Simulation summary

anosovite-type Ta3N5, Sn at the Ta position (SnTa) (site 2 of 2), 16.7% Sn substitution; DFT-HSE06; computed maximum gap around the Fermi energy 2.276 eV; computed gap between the highest occupied and lowest unoccupied levels 0.000 eV
monoclinic AgCrTiS4 (P2), neutral Cr antisite on the Ti site (CrTi) (site 1 of 2), supercell of 28 atoms; DFT-HSE06 (remark: doubtful: the moment doesn't fit the electron count, so bands are partly filled on this k-mesh); computed maximum gap around the Fermi energy 0.926 eV; computed gap between the highest occupied and lowest unoccupied levels 0.000 eV; net spin magnetisation per cell 14.75 μB; largest atomic spin magnetic moment 3.028 μB
Ba3V2O8 (R-3m), Rb substituting for Ba (6-fold site), 1 in 6; ωB97X; computed maximum gap around the Fermi energy 4.967 eV; computed gap between the highest occupied and lowest unoccupied levels 0.000 eV; net spin magnetisation per cell 1 μB; largest atomic spin magnetic moment 0.376 μB; vs lab value: undoped Ba3V2O8 (rhombohedral, R-3m): optical gap 4.0 eV (fundamental absorption boundary, optical absorption)
Na5HCl4 (I4/mmm); PBE0; computed maximum gap around the Fermi energy 5.483 eV; computed gap between the highest occupied and lowest unoccupied levels 5.483 eV
orthorhombic Ba2Sc2O5 (Ima2), neutral interstitial Cu (Cu(i)), supercell of 36 atoms; B3LYP; computed maximum gap around the Fermi energy 1.976 eV; computed gap between the highest occupied and lowest unoccupied levels 1.650 eV; net spin magnetisation per cell 1 μB; largest atomic spin magnetic moment 0.188 μB
monoclinic ZrGe2N4 (Cc); DFT-PBEsol; computed maximum gap around the Fermi energy 1.468 eV; computed gap between the highest occupied and lowest unoccupied levels 1.468 eV
monoclinic Ca5CoO6 (C2/m); HISS; computed maximum gap around the Fermi energy 5.536 eV; computed gap between the highest occupied and lowest unoccupied levels 5.536 eV; largest atomic spin magnetic moment 2.764 μB
diamond (C), substitutional Se atom (SeC), 1 out of 54; DSH (remark: doubtful: the moment doesn't fit the electron count, so bands are partly filled on this k-mesh); computed maximum gap around the Fermi energy 4.107 eV; computed gap between the highest occupied and lowest unoccupied levels 0.000 eV; net spin magnetisation per cell 0.750 μB; largest atomic spin magnetic moment 0.148 μB; vs lab value: undoped C (diamond, Fd-3m): band gap 5.5 eV
tetragonal La5AlSe8 (I-4), neutral La vacancy (VLa) (site 1 of 2), supercell of 28 atoms; DFT-HSE06; computed maximum gap around the Fermi energy 1.337 eV; computed gap between the highest occupied and lowest unoccupied levels 0.000 eV
monoclinic Na2Ti6O13 (C2/m), neutral Ti antisite on the Na site (TiNa), supercell of 42 atoms; vdW-DF2; computed maximum gap around the Fermi energy 2.507 eV; computed gap between the highest occupied and lowest unoccupied levels 0.000 eV; vs lab value: undoped Na2Ti6O13 (C2/m): band gap 3.5 eV (powder)
triclinic CdS (P1), neutral Cd vacancy (VCd) (site 6 of 6), supercell of 36 atoms; BLYP; computed maximum gap around the Fermi energy 1.030 eV; computed gap between the highest occupied and lowest unoccupied levels 0.000 eV; vs lab value: undoped CdS (P63mc): band gap 2.42 eV (bulk)
rocksalt GaN (Fm-3m); evGW@r2SCAN; computed maximum gap around the Fermi energy 2.014 eV; computed gap between the highest occupied and lowest unoccupied levels 2.014 eV; vs lab value: GaN (hexagonal, P63mc): band gap 3.44 eV (298 K)
trigonal ordered GaTe0.25S0.75 (P3m1); HSE06+D3(BJ); computed maximum gap around the Fermi energy 1.031 eV; computed gap between the highest occupied and lowest unoccupied levels 1.031 eV
CaMn2I6 (P-31m), Se substituting for I, 1 in 18; rVV10; computed maximum gap around the Fermi energy 0.855 eV; computed gap between the highest occupied and lowest unoccupied levels 0.000 eV
rhombohedral Y3NO3 (R-3m), P at the N position (PN), 1 out of 4; DFT-PBEsol; computed maximum gap around the Fermi energy 1.538 eV; computed gap between the highest occupied and lowest unoccupied levels 1.538 eV
Mg2Cd2Zn4AsTe7 (P1), close pair; r2SCAN+D3(BJ); computed maximum gap around the Fermi energy 1.668 eV; computed gap between the highest occupied and lowest unoccupied levels 0.000 eV
tetragonal scheelite BiVO4 (I41/a), Cr at the vanadium position (Cr(V)), 1 out of 4; SCAN+rVV10; computed maximum gap around the Fermi energy 0.856 eV; computed gap between the highest occupied and lowest unoccupied levels 0.145 eV
monoclinic ordered In0.6Al0.4Sb (Cm), neutral Al antisite on the In site (AlIn) (site 1 of 2), supercell of 30 atoms; evGW0@PBEsol; computed maximum gap around the Fermi energy 0.916 eV; computed gap between the highest occupied and lowest unoccupied levels 0.916 eV
tetragonal Mg3In2Ge3N8 (P-4); DFT-HSE06; computed maximum gap around the Fermi energy 2.665 eV; computed gap between the highest occupied and lowest unoccupied levels 2.665 eV
α-PbO2-type SnO2 (Pbcn), Mn substituting for Sn, 12.5% Mn; DFT-HSE06; computed maximum gap around the Fermi energy 3.442 eV; computed gap between the highest occupied and lowest unoccupied levels 3.442 eV; net spin magnetisation per cell 3 μB; largest atomic spin magnetic moment 2.810 μB; vs lab value: SnO2 (Pbcn): band gap 3.74 eV (film, optical transmission)
trigonal InAl3P2As2 (P3m1), neutral Al antisite on the In site (AlIn), supercell of 72 atoms; PBEsol0; computed maximum gap around the Fermi energy 2.950 eV; computed gap between the highest occupied and lowest unoccupied levels 2.950 eV
monoclinic Ga8TeSe3S4 (Cm); HSE06+D3(BJ); computed maximum gap around the Fermi energy 1.863 eV; computed gap between the highest occupied and lowest unoccupied levels 1.863 eV
monoclinic SrGe2O5 (C2/c); GW (G0W0@r2SCAN); computed maximum gap around the Fermi energy 4.964 eV; computed gap between the highest occupied and lowest unoccupied levels 4.964 eV
tetragonal Li2CdSiS4 (I-4), vanadium at the Si position, 1 out of 4; DFT-HSE06 (remark: doubtful); computed maximum gap around the Fermi energy 1.920 eV; vs lab value: undoped Li2CdSiS4 (orthorhombic, Pmn21): band gap 3.76 eV
rhombohedral RbAgF2 (R-3m); HISS; computed maximum gap around the Fermi energy 4.940 eV; computed gap between the highest occupied and lowest unoccupied levels 4.940 eV
rhombohedral Ga2AlAs3 (R3), neutral As vacancy (VAs) (site 3 of 4), supercell of 48 atoms; r2SCAN+rVV10 (remark: doubtful); computed maximum gap around the Fermi energy 1.002 eV
FrZnAs (P63/mmc), Cd substituting for Zn, 1 in 8; RS-DDH; computed maximum gap around the Fermi energy 0.468 eV; computed gap between the highest occupied and lowest unoccupied levels 0.468 eV
monoclinic Al4NP3 (Cm); PBEsol+D3; computed maximum gap around the Fermi energy 0.513 eV; computed gap between the highest occupied and lowest unoccupied levels 0.513 eV
ReOF2, Mn at the Re position (MnRe) in a sheet, 1 out of 8; DFT-HSE06 (remark: doubtful: the moment doesn't fit the electron count, so bands are partly filled on this k-mesh); computed maximum gap around the Fermi energy 0.357 eV; computed gap between the highest occupied and lowest unoccupied levels 0.000 eV; net spin magnetisation per cell 1 μB; largest atomic spin magnetic moment 3.341 μB
Cs2UO2Cl4 (C2/m), neutral O vacancy, 36-atom cell; DSH (remark: doubtful); computed maximum gap around the Fermi energy 4.877 eV
cubic Ra2Sn (Fm-3m), neutral Sn antisite on the Ra site (SnRa), supercell of 24 atoms; DFT-HSE06 (remark: doubtful); computed maximum gap around the Fermi energy 0.332 eV; computed gap between the highest occupied and lowest unoccupied levels 0.332 eV
orthorhombic BaAg2Te2 (Pnma), S at the Te position (STe) (site 2 of 2), 1 out of 16; DFT-HSE06; computed maximum gap around the Fermi energy 1.377 eV; computed gap between the highest occupied and lowest unoccupied levels 1.377 eV